| Crystal | Symmetry | Method | Remark | Average volume per atom [Å³/atom] | experimental value |
|---|---|---|---|---|---|
| ordered Ga0.5Al0.5Sb | C2, no. 5 | PET-OMat-S+D3(BJ) (machine-learned potential) | - | 29.0 | - |
| CoPtGeSi | P4mm, no. 99 | MACE-MPA-0 (machine-learned potential) | - | 13.8 | - |
| InGaPSb | P3m1, no. 156 | GGA-PBEsol | - | 27.0 | - |
| Si3Ge2Sn | Imm2, no. 44 | PET-MAD-S 1.6 (machine-learned potential) | - | 23.3 | - |
| Ta5NbN3 | Cm | PET-MAD-S 1.6 (machine-learned potential) | - | 13.4 | - |
| ordered Ga0.5Al0.5As | Pmn2_1, no. 31 | r²SCAN | - | 22.8 | - |
| Ag2Sb2TeSe3 | I4/mmm | SevenNet-l3i5 (machine-learned potential) | - | 25.1 | - |
| AgAsO3 | C2/c, no. 15 | SevenNet-0 (machine-learned potential) | - | 15.6 | AgAsO3 (Pca21): volume 13.57 Å³/atom (diffraction) |
| Al2TaNbO8 | Cm, no. 8 | GGA-PBE | - | 12.3 | - |
| ScGeBiTe4 | R3m, no. 160 | r2SCAN+rVV10 | - | 30.7 | - |
| Nb2CN | P4/mmm, no. 123 | GGA-PBE | - | 11.0 | - |
| LaCrGe3 | P6_3/mmc, no. 194 | SevenNet-0 (machine-learned potential) | - | 19.3 | volume 19.20 Å³/atom (295 K, diffraction) |
| CsK3SeS5 | Cm, no. 8 | GGA-PBEsol | - | 28.0 | - |
| Zn6Te2S3Se | Pmm2 | LDA | - | 21.9 | - |
| PtAgPb | Imma, no. 74 | MACE-MPA-0 (machine-learned potential) | - | 21.1 | - |
| GeAsSe | Pnna | PET-OMat-S+D3(BJ) (machine-learned potential) | - | 25.3 | volume 24.94 Å³/atom (diffraction) |
| Zn2SnSiN4 | I-4, no. 82 | GGA-PBE | - | 12.1 | - |
| Hf4TiSnSi2O16 | P-4m2, no. 115 | LDA | - | 11.3 | - |
| CuAu-ordered In0.5Ga0.5Sb | - | revTPSS | - | 31.9 | - |
| GaS | R-3m, no. 166 | LDA | - | 20.8 | GaS (P63/mmc): volume 21.57 Å³/atom (diffraction) |
| ordered Si0.5Ge0.5 | Cm, no. 8 | GGA-PBEsol | - | 21.4 | - |
| Mn2V2O7 | C2/m | GGA-PBEsol | doubtful: this method may have relaxed the cell to another structure than the given one | 12.0 | volume 12.85 Å³/atom (diffraction) |
| KWO3 | Pm-3m, no. 221 | PET-OMAD-S (machine-learned potential) | - | 12.1 | - |
| Ca4MgPb3Ge4 | P-43m, no. 215 | GGA-PBE | - | 29.7 | - |